{"compound": "Al4PAs2Sb", "space_group": "I-42m", "system": "(100) surface, 5.7 Å film", "method": "PBEsol+D3(BJ)", "electron affinity (EA) [eV]": 5.10}
{"compound": "PbClBr", "space_group": "Pnma, #62", "system": "(110) facet, d_slab = 7.8 Å", "method": "HSEsol", "electron affinity (EA) [eV]": 3.23}
{"compound": "Al2AsBi", "space_group": "I-42d", "system": "(110) surface, 6.4 Å film", "method": "HSE", "electron affinity (EA) [eV]": 4.70}
{"compound": "LiCaGaF6", "space_group": "P312", "system": "(11-20) surface, 5.1 Å film", "method": "PBEsol+D3(BJ)", "electron affinity (EA) [eV]": 2.91}
{"compound": "CuV₂F₁₂", "space_group": "P1̄, #2", "system": "2D form, thickness 1 layer", "method": "r²SCAN+D3(BJ)", "electron affinity (EA) [eV]": 7.05}
{"compound": "ordered BaSe₀.₅Te₀.₅", "space_group": "Pmmn, #59", "system": "(010) facet, d_slab = 16.9 Å", "method": "DFT-LDA", "electron affinity (EA) [eV]": 2.92}
{"compound": "KIO₂F₂", "space_group": "Pca2₁, #29", "system": "(100) facet, d_slab = 8.3 Å", "method": "HSE", "electron affinity (EA) [eV]": 1.65}
{"compound": "As₂OS₂", "space_group": "P1, #1", "system": "2D form, thickness 1 layer", "method": "r²SCAN+rVV10", "electron affinity (EA) [eV]": 3.75}
{"compound": "CoAsO₄", "space_group": "Imma, #74", "system": "(110) facet, d_slab = 8.0 Å", "method": "DFT-LDA", "electron affinity (EA) [eV]": 5.77}
{"compound": "KCuS", "space_group": "Pnma, #62", "system": "(001) facet, d_slab = 6.2 Å", "method": "PBEsol+D3", "electron affinity (EA) [eV]": 0.74}
{"compound": "Zr₃S₂Se₄", "system": "2D form", "method": "HISS", "electron affinity (EA) [eV]": 4.98}
{"compound": "K₂TiF₅", "space_group": "Immm, #71", "system": "(100) facet, d_slab = 9.9 Å", "method": "GGA-PBEsol", "electron affinity (EA) [eV]": 1.67}
{"compound": "CdS", "space_group": "P4₂/mnm, #136", "system": "(100) facet, d_slab = 10.6 Å", "method": "BEEF-vdW", "electron affinity (EA) [eV]": 4.60, "experiment": "CdS (P63mc): electron affinity 4.8 eV (single crystal, photoemission)"}
{"compound": "Rb₂NbO₃F", "system": "slab model of the (100) surface, about 10 Å thick, with sodium in place of the outermost rubidium", "method": "HSEsol", "electron affinity (EA) [eV]": 3.42}
{"compound": "Rb₂AgCoCl₆", "space_group": "P3̄m1, #164", "system": "(101̄0) facet, d_slab = 11.8 Å", "method": "N12-SX", "electron affinity (EA) [eV]": 3.03}
{"compound": "In3Al2P3Sb2", "space_group": "Cm", "system": "(010) surface, 8.4 Å film", "method": "HSE", "electron affinity (EA) [eV]": 3.80}